First-principles data

PtCoW (space group Imm2), ε_[010] = -2%, uniaxial by GGA-PBEsol (remark: without LO-TO splitting) => highest zone-center phonon frequency 234 cm-1
TaB2 (space group Pmmn) by BEEF-vdW (remark: without LO-TO splitting) => highest zone-center phonon frequency 712 cm-1
SnCaSe2 (space group R-3m) by PET-OMAD-S (machine-learned potential) (remark: without LO-TO splitting) => highest zone-center phonon frequency 202 cm-1
Ag3NbSe3Te (space group R3m) by PET-OMAD-S (machine-learned potential) (remark: without LO-TO splitting) => highest zone-center phonon frequency 280 cm-1
Au2WS4 (space group I-42m) by rVV10 (remark: without LO-TO splitting) => highest zone-center phonon frequency 413 cm-1
GaNaS2 (space group P-3m1) by PET-MAD-S 1.6 (machine-learned potential) (remark: without LO-TO splitting) => highest zone-center phonon frequency 317 cm-1
ordered Sc0.5Al0.5N (space group R3m) by r²SCAN (remark: without LO-TO splitting) => highest zone-center phonon frequency 706 cm-1
ZnLuMg (space group P-62m) by SevenNet-l3i5 (machine-learned potential) (remark: without LO-TO splitting) => highest zone-center phonon frequency 235 cm-1
CB4Cl6O (space group R3m) by r²SCAN+D3(BJ) (remark: without LO-TO splitting) => highest zone-center phonon frequency 2195 cm-1
IrGe2 (space group Pnnm) by GGA-PBEsol (remark: without LO-TO splitting) => highest zone-center phonon frequency 269 cm-1
SnPbSSe (space group P2/m), ε_[100] = -1.5%, uniaxial by GGA-PBEsol (remark: without LO-TO splitting) => highest zone-center phonon frequency 204 cm-1
ScAl2Ga2N5 (space group R3m) by HSE06 (remark: without LO-TO splitting) => highest zone-center phonon frequency 812 cm-1
α-nitrogen (N), at 4.5 GPa by SevenNet-0+D3(BJ) (machine-learned potential) (remark: without LO-TO splitting) => highest zone-center phonon frequency 2482 cm-1; vs observed: N2 (Pa-3) at ambient pressure: highest zone-centre phonon = 2328 cm⁻¹ (Raman)
ZnCd3SSe2Te (space group Cm), +1% uniaxial strain along [010] by GGA-PBEsol (remark: without LO-TO splitting) => highest zone-center phonon frequency 266 cm-1
Au2TiMgSi2 (space group P-6m2) by GGA-PBEsol (remark: without LO-TO splitting) => highest zone-center phonon frequency 329 cm-1
NbMo3Se2Te6 (space group P3m1) by r²SCAN+rVV10 (remark: without LO-TO splitting) => highest zone-center phonon frequency 310 cm-1
TaAg3SSe3 (space group R3m) by r²SCAN (remark: without LO-TO splitting) => highest zone-center phonon frequency 384 cm-1
GaMoSb (space group I4mm) by GGA-PBEsol (remark: without LO-TO splitting) => highest zone-center phonon frequency 238 cm-1
InGa5As3Sb3 (space group P3m1) by PET-MAD-S 1.6 (machine-learned potential) (remark: without LO-TO splitting) => highest zone-center phonon frequency 262 cm-1
ScVO4 (space group P2/c), -2.4% uniaxial strain along [010], other dimensions held by GGA-PBEsol (remark: without LO-TO splitting) => highest zone-center phonon frequency 856 cm-1; vs observed: unstrained ScVO4 (I41/a): highest zone-centre phonon = 826.1 cm⁻¹ (powder, Raman)
Th2NiMgN4 (space group Pmm2), +1.5% [001]/[100] shear strain by PET-MAD-S 1.6 (machine-learned potential) (remark: without LO-TO splitting) => highest zone-center phonon frequency 602 cm-1
PtNiF6 (space group R-3), +1.5% isotropic strain within the (10-10) plane by HSE06 (remark: without LO-TO splitting) => highest zone-center phonon frequency 638 cm-1
In3BN2P2 (space group P3m1) by r²SCAN (remark: without LO-TO splitting) => highest zone-center phonon frequency 917 cm-1
Al7P2AsSb4 (space group R3m) by GGA-PBEsol (remark: without LO-TO splitting) => highest zone-center phonon frequency 430 cm-1